Simulation summary

Task: estimate the r²SCAN+rVV10 result for TiTa3S8 (R3m, #160).
Answer: cell volume per atom 20 A^3/atom

Q: What does DFT-r2SCAN give for ZrCoZnAl4 (P4/mmm, #123)?
A: The cell volume per atom is 16 A^3/atom.

Q: What does DFT-r2SCAN give for Sr2CoSbO6 (P-1, #2)?
A: The cell volume per atom is 13 A^3/atom.

Q: What does DFT-r2SCAN give for GdGa6 (P4/nbm, #125)?
A: The cell volume per atom is 19 A^3/atom.

Task: estimate the PBE+U result for NiTcO3 (R-3).
Answer: cell volume per atom 11 A^3/atom

Q: What does DFT-PBE give for Cs4PbMnS4 (I222, #23)?
A: The cell volume per atom is 37 A^3/atom.

Q: What does r²SCAN+rVV10 give for NaCaOs4P4 (P4/mmm)?
A: The cell volume per atom is 16 A^3/atom.

Q: What does DFT-r2SCAN give for AlTiSe3 (Pnma)?
A: The cell volume per atom is 25 A^3/atom.

Task: estimate the DFT-r2SCAN result for vanadium oxydifluoride (Fdd2, #43).
Answer: cell volume per atom 17 A^3/atom

Task: estimate the DFT-PBE result for Be2(H2PO2)3(OH) (C2).
Answer: cell volume per atom 16 A^3/atom

Task: estimate the r²SCAN+rVV10 result for CsRa2Br5 (I4/mcm, #140).
Answer: cell volume per atom 38 A^3/atom

Task: estimate the DFT-r2SCAN result for rubidium strontium fluoride (Pm-3m, #221).
Answer: cell volume per atom 21 A^3/atom

Task: estimate the r²SCAN+rVV10 result for Cs9Mn2Te4Cl5 (I4/mmm, #139).
Answer: cell volume per atom 44 A^3/atom

Q: What does DFT-r2SCAN give for SrHgO2 (P2/c)?
A: The cell volume per atom is 19 A^3/atom.
In the lab, SrHgO2 (P3221) shows a volume of 20.14 Å³/atom (diffraction).

Task: estimate the DFT-r2SCAN result for Ca3Y2Sb4 (P-3m1, #164).
Answer: cell volume per atom 34 A^3/atom

Task: estimate the r²SCAN+D4 result for P2Br3Cl4 (R3, #146).
Answer: cell volume per atom 32 A^3/atom

Task: estimate the r²SCANh result for barium zirconium borate (R-3m, #166).
Answer: cell volume per atom 13 A^3/atom
In experiments on BaZr(BO3)2 (R3c), the volume is 13.07 Å³/atom (diffraction).

Task: estimate the r²SCAN+U+rVV10 result for vanadium tetrafluoride (Fdd2, #43).
Answer: cell volume per atom 12 A^3/atom
In the lab, VF4 (P21/c) shows a volume of 12.83 Å³/atom (diffraction).

Q: What does DFT-r2SCAN give for Mn5PtSn2 (Amm2, #38)?
A: The cell volume per atom is 17 A^3/atom.

Task: estimate the DFT-r2SCAN result for MgRu2Si (Fm-3m).
Answer: cell volume per atom 13 A^3/atom

Q: What does DFT-r2SCAN give for SrP2N4 (C2, #5)?
A: The cell volume per atom is 12 A^3/atom.

Q: What does DFT-HSE06 give for NaLi3(SO4)2 (C2/m, #12)?
A: The cell volume per atom is 11 A^3/atom.

Q: What does DFT-r2SCAN give for Cs2MgAs2 (P3121)?
A: The cell volume per atom is 38 A^3/atom.

Task: estimate the DFT-r2SCAN result for Hg2SnF6 (R-3, #148).
Answer: cell volume per atom 17 A^3/atom

Task: estimate the DFT-PBE result for RbEuF3 (Pnma).
Answer: cell volume per atom 21 A^3/atom

Q: What does r²SCAN+rVV10 give for ZnBe2Te3 (Imm2, #44)?
A: The cell volume per atom is 24 A^3/atom.

Task: estimate the r²SCAN+D4 result for SeOBr2 (P-1).
Answer: cell volume per atom 29 A^3/atom

Q: What does r²SCAN+rVV10 give for NdAlTeO6 (P312)?
A: The cell volume per atom is 12 A^3/atom.

Task: estimate the DFT-r2SCAN result for Lu3GaGe (Pmc21, #26).
Answer: cell volume per atom 23 A^3/atom

Q: What does DFT-r2SCAN give for Mn2CoGa (R-3m)?
A: The cell volume per atom is 13 A^3/atom.

Q: What does DFT-r2SCAN give for Ti4RuB2 (Cmmm, #65)?
A: The cell volume per atom is 13 A^3/atom.

Q: What does DFT-r2SCAN give for RbMnO2 (P-62c, #190)?
A: The cell volume per atom is 22 A^3/atom.